[DFT (r2SCAN)] β-Fe2O5P, +0.8% uniaxial strain along [001]: magnetization M = 0.0 μB/atom
[DFT (r2SCAN)] cubic Pt2Y (space group Fd-3m, #227): polycrystalline Poisson's ratio ν (Hill average) = 0.307, polycrystalline longitudinal sound velocity = 4.404 km/s, transverse wave speed cT in a polycrystalline solid = 2.326 km/s, Debye temperature from elastic constants = 291.7 K
[DFT (PBE)] SnSe2 (space group P6222): V/N = 43 Å^3/atom [measured: SnSe2 (P-3m1): volume 25.74 Å³/atom (diffraction)]
[DFT (PBE)] alpha-cristobalite SiO2 (space group P41212), -1.5% uniaxial strain along [001], other dimensions held: calculated lowest direct bandgap = 5.508 eV [measured: unstrained SiO2 (P42/mnm): optical gap 8.75 eV (single crystal, 290 K, optical absorption threshold)]